r²SCAN predicts that Ca12Ni2Sb3 in I4/mmm has a density of 3.12 g/cc, a formation energy with respect to competing phases of 74 meV per atom, a cohesive energy of the solid of 2.98 eV/atom and a D(E<sub>F</sub>) of 0.46 per eV per atom.
r²SCAN gives GdPt<sub>2</sub>Si<sub>2</sub> in P4/nmm a formation enthalpy of -1.2 eV/atom.
PBE gives Cs3TeI in Pnma a V/N of 72 Å^3/atom.
HSE06 predicts that TaRuP in F-43m has a calculated energy band gap of 1.2 eV.
r2SCAN+U predicts that Cs<sub>2</sub>CrMoCl<sub>6</sub> in P-1 has a V/N of 30 Å^3/atom.
r²SCAN gives GdB2C in Cmmm a calculated energy band gap of 0.0 eV.
r²SCAN gives GdPtSn in F-43m a shear modulus of 30 GPa and a Young's modulus of 82 GPa.
HSE06 gives orthorhombic lanthanum lutetium oxide a calculated smallest direct band-gap energy E<sub>g</sub>,dir of 6.37 eV. Experimentally, it has an optical gap of 5.6 eV (at an unstated temperature, on a single crystal).
r²SCAN gives KBaBi<sub>6</sub> in Fm-3m a V/N of 33 Å^3/atom.
PBE predicts that Li<sub>8</sub>SnB in I4/mmm has a magnetic moment of 0.0 μB/atom.
r²SCAN predicts that HfMoGe in Pnma (spin-unpolarized) has a bulk elastic modulus of 188 GPa.
PBE gives LuNi<sub>2</sub> Laves phase a magnetic moment of 0.0 μB/atom.
DD-r2SCANH with spin-orbit coupling predicts that SrHfO3 in Pnma has a calculated energy band gap of 6.8 eV. In experiments on SrHfO3 (Pnma), the band gap is 6.1 eV (film, spectroscopic ellipsometry).
r²SCAN gives Hg3O(SO4) in R3m (no spin) a formation enthalpy of -0.9 eV/atom.
r²SCAN predicts that Li<sub>2</sub>AgBiO<sub>4</sub> in P2/m has a V/N of 14 Å^3/atom.
r²SCAN gives MnRuAl in P4mm a formation enthalpy of -0.5 eV/atom.
r²SCAN predicts that Ca<sub>2</sub>Pd<sub>2</sub>Zn in Immm has a calculated energy band gap of 0.0 eV.
HSE06 predicts that Bi4Se3S3 in P21/m has a calculated smallest direct band-gap energy E<sub>g</sub>,dir of 1.67 eV.
r2SCAN+rVV10 gives Bi<sub>8</sub>S<sub>3</sub> in R-3m a V/N of 31 Å^3/atom.
r²SCAN predicts that YRhAs in P-62m has a magnetic moment of 0.0 μB/atom.
r²SCAN gives Ba<sub>2</sub>CaBN<sub>3</sub> in P4/mmm a V/N of 19 Å^3/atom.
r²SCAN gives AgHgGaSe<sub>3</sub> in C222<sub>1</sub> a density of 6.55 g/cc, a formation energy with respect to competing phases of 3 meV per atom and a cohesive energy of the solid of 2.73 eV/atom.
PBE gives Tl<sub>4</sub>SiS<sub>4</sub> in P-42<sub>1</sub>c a formation enthalpy of -0.5 eV/atom.
r2SCAN0 predicts that CsKCa<sub>2</sub>F<sub>6</sub> in P4/mmm has a magnetic moment of 0.0 μB/atom.